| compound | space group | functional | result | lab value |
|---|---|---|---|---|
| rhombohedral potassium niobate | - | r2SCAN meta-GGA | formation energy -2.8 eV/atom | KNbO3 (orthorhombic perovskite, Amm2): formation enthalpy -1336 kJ/mol (powder, 298 K, oxide melt solution calorimetry with thermochemical cycle) |
| Ni2RhZn2 | C2/m | r2SCAN meta-GGA | volume 12 Å³/atom | - |